Computed values

Formula; Space group; Case; Method; Remark; Calculated smallest valence-to-conduction band gap at the same k-point [eV]; observed
Ru2GeSi; P21; at 3 GPa; DFT (PBEsol); -; 0.309; RuSi0.5Ge0.5 (alloy, P213) at ambient pressure: band gap = 0.2 eV (electrical transport)
Sr2TiSnO6; I4/m; +1.6% uniaxial strain along [100]; r2SCANh; -; 4.391; -
CdSnO₂; P4/nmm, tetragonal; in the MgSnO₂ lattice; DFT-LDA; -; 0.815; -
alpha-GeSe; Pnma; +1.5% uniaxial strain along [001], other dimensions held; HSE06 hybrid DFT; -; 1.493; unstrained GeSe (Pnma): smallest direct gap = 1.15 eV (single crystal, room-temperature absorption)
In5AlP3As3; P3m1; +3.6% shear strain between [11-20] and [1-100]; HSE06@PBE; -; 0.900; -
Sc₄InBP₆; P3m1, trigonal; -; HSE06 hybrid DFT; -; 0.411; -
SiGe5; I-4m2; at 4.5 GPa; GW (G0W0 from PBE); -; 0.849; -
Cd₃S₂Se; P3m1, trigonal; -; PW91; -; 0.742; -
InBAl₂P₄; P3m1, trigonal; -; r2SCAN+D3(BJ); -; 0.238; -
LaYAl2O6; P4/mmm; -; DFT (PBE); -; 3.272; -
Hf2Ti2S4TeSe3; -; sheet, +1.5% uniaxial strain along a shortest lattice vector; rSCAN; -; 0.298; -
ordered Hf₀.₂₅Zr₀.₇₅O₂; Cmmm, orthorhombic; -; HSE06 hybrid DFT; -; 5.028; -
ordered Na₂S₀.₅Se₀.₅; Amm2, orthorhombic; in the Ag₄SSe lattice; r2SCAN meta-GGA; -; 2.632; -
ordered Ta₁.₅Nb₀.₅O₅; Pm, monoclinic; -; DFT (PBE); -; 2.799; -
BN; P-6m2; -; DFT-LDA; -; 4.315; BN (hexagonal layered, P63/mmc): smallest direct gap = 6.36 eV (film, 300 K, photocurrent excitation spectroscopy)
GeF₂; P2₁2₁2₁, orthorhombic; -4.5% (100) biaxial strain; HSE06@PBE; -; 5.584; -
antifluorite Rb2S; Fm-3m; at 1.5 GPa; AM05; -; 2.698; -
YSc₂GaN₄; R3m, rhombohedral; -; DFT (PBEsol); -; 1.408; -
SiO₂; Cc, monoclinic; -2.4% uniaxial strain parallel to [010]; DFT (PBEsol); -; 5.649; unstrained SiO2 (P42/mnm): optical gap = 8.75 eV (single crystal, 290 K, optical absorption threshold)
ZrPbS4; P3m1; -; rev-vdW-DF2; -; 0.591; -
ordered In₀.₂₅Ga₀.₇₅S; P3m1, trigonal; -1.5% uniaxial strain parallel to [1-100]; HSE06@PBE; -; 2.145; -
ordered SnS₀.₆Se₁.₄; Cm, monoclinic; +2.4% (010) biaxial strain; B3LYP; -; 1.792; -
Sn₃MgO₄; Amm2, orthorhombic; ε_biax = +1.6% in the (001) plane, all other strains zero; PBE0@PBE; -; 3.623; -
corundum-type In₂S₃; -; +2.4% (0001) biaxial strain; PBE0; doubtful: the step to a band edge, which was taken from another method's bands, may not hold here; 1.821; unstrained In2S3 (β, I41/amd): smallest direct gap = 2.03 eV (300 K, optical)